formula  space group  case  expt.  method  remark  computed min. direct gap [eV]
ordered W<sub>0.5</sub>Mo<sub>0.5</sub>O<sub>3</sub>  #85  -  -  GGA-PBEsol  -  0.501
ordered In<sub>0.125</sub>Al<sub>0.875</sub>N  #123  (001) biaxial strain, ε = +3%  -  PBE+D3(BJ)  -  2.875
ZrSnSe<sub>4</sub>  #164  -  -  GGA-PBE  doubtful: the gap is so narrow that the bands may be crossed or inverted  0.915
GaTe  -  2D form, under an in-plane biaxial strain of +0.5%  -  PBE0@PBE  -  2.747
Pb<sub>3</sub>ZrTi<sub>2</sub>O<sub>9</sub>  #99  -  -  B3LYP  -  4.436
ordered Ba<sub>0.5</sub>Sr<sub>0.5</sub>TiO<sub>3</sub>  #160  (0001) biaxial strain, ε = +1%  Ba0.5Sr0.5TiO3 (alloy, Pm-3m): smallest direct gap 3.96 eV (film, optical transmittance)  HSEsol  -  3.570
trigonal Te  -  -  band gap 0.34 eV (crystalline Te)  HSE  -  0.601
cubic double perovskite Sr<sub>2</sub>GaTaO<sub>6</sub>  -  (110) biaxial strain, ε = +2%  -  HSE06@PBE  -  5.662